DFT results

LaNbO₄ (lanthanum niobate) in P4̄m2, with the lattice vectors of YNbO₄ by GW (G0W0@PBE) => computed smallest direct gap 2.231 eV; vs measured: unstrained LaNbO4 (monoclinic fergusonite, C2/c): band gap 4.35 eV (powder, UV-vis diffuse reflectance)
PbI₂ (lead diiodide) in P4₂/mnm by PW91 => computed smallest direct gap 2.116 eV; vs measured: PbI2 (P-3m1): band gap 2.5 eV
tetragonal perovskite lead titanium oxide, +1.6% uniaxial deformation along [110], cell otherwise fixed by PET-OMat-S+D3(BJ) (machine-learned potential) => lowest optical phonon at the zone centre (negative if imaginary) 89.76 cm⁻¹
ScTaO₄ (scandium tantalate) in Cmc2₁ by PBE => formation energy -3.07 eV/atom
yttrium indium nitride (YIn₂N₃) in C2/c, -3% equibiaxial strain in (001) by PBE0@PBE => computed smallest direct gap 2.818 eV
RbCdI3 in P63mc by PET-OMAD-S+D3(BJ) (machine-learned potential) => elastic constant C11 36.72 GPa, elastic constant C12 14.81 GPa, elastic constant C13 8.94 GPa, elastic constant C33 24.03 GPa, elastic constant C44 -11.19 GPa
MgScSe₂I in I4̄m2, sheared by +2.25% between the [001] and [100] axes by HSE06 => computed smallest direct gap 2.777 eV
Ti4PdPt3Si4 in P-43m by GLLB-SC => computed smallest direct gap 1.449 eV
ordered Ge₀.₁₂₅Sn₀.₈₇₅ in P4̄3m, [110] axis strained uniaxially by +0.8% by optB88-vdW => volume 35.1 Å³/atom
cadmium zinc selenide (Cd₂ZnSe₃) in I4̄m2, -2% equibiaxial strain in (001) by PBE0@PBE => computed smallest direct gap 2.145 eV; vs measured: unstrained Cd2ZnSe3 (alloy, P63mc): band gap 1.99 eV (295 K, photoluminescence)
PbZn2SSe2 in P-3m1 by PET-OMAD-S (machine-learned potential) => formation energy -0.45 eV/atom
PtFe intermetallic in R3̄m, sheared by +4.5% between the [0001] and [11̄00] axes by PBE => net magnetic moment 1.59 μB/atom; vs measured: unstrained PtFe (P4/mmm): saturation moment per atom 1.7 μB (magnetization)
InBPSb in R3m, pressure: 3 GPa by PBEsol => hole mass (harmonic mean over directions) 0.173 m_e, shear modulus (Hill average) 47.27 GPa, Young's modulus (Hill average) 120.7 GPa, elastic constant C11 157.7 GPa, elastic constant C12 52.21 GPa
zinc-blende cadmium telluride, [001] axis strained uniaxially by +0.5% by r²SCAN (remark: without LO-TO splitting) => highest zone-center phonon frequency 137 cm-1; vs measured: unstrained CdTe (F-43m): highest zone-centre phonon 141 cm⁻¹ (Raman scattering)
ordered Ge₀.₃₇₅Si₀.₆₂₅ in Pmm2 by PBEsol (remark: without LO-TO splitting) => highest zone-center phonon frequency 487 cm-1
Ge₂SiN₄ in R3m by PBE0@PBE => computed band gap 3.89 eV
face-centered cubic barium metal by PBE => density of states within about 0.2 eV of the Fermi level 1.677 states/eV per atom, mean Fermi velocity 2.679 10⁵ m/s, shear modulus (Hill average) 3.87 GPa, Young's modulus (Hill average) 10.03 GPa, elastic constant C11 9.19 GPa, elastic constant C12 7.64 GPa; vs measured: Ba (bcc (A2), Im-3m): shear modulus 4.8 GPa (298 K); Ba (bcc, Im-3m): Young's modulus 12.65 GPa
Si₇C in P3m1, +1.6% uniaxial deformation along [112̄0], cell otherwise fixed by PBE => density of states at the Fermi level 0.080 states/eV per atom, energy relative to the unstrained cell 2.243 meV/atom, uniaxial stress, positive in tension 2.530 GPa
bismuth lutetium aluminum oxide (Bi₂LuAlO₆) in R3 by RPBE => hole mass (harmonic mean over directions) 1.548 m_e
Hf2VC3 in P21/m by PBEsol => volume 11.1 Å³/atom
LiAsF₆ (lithium hexafluoroarsenate) in R3̄, sheared by +2.25% between the [112̄0] and [11̄00] axes by HSE06 => computed smallest direct gap 7.555 eV
PbSnO2 in P4mm by LDA (remark: without LO-TO splitting) => highest zone-center phonon frequency 453 cm-1
MoPtP₂F₂ in P3m1, pressure: 1.5 GPa by rev-vdW-DF2 => volume 15.8 Å³/atom
zinc-blende gallium(III) arsenide, [110] axis strained uniaxially by +2% by SevenNet-0 (machine-learned potential) => energy relative to the unstrained cell 2.086 meV/atom, uniaxial stress, positive in tension 1.404 GPa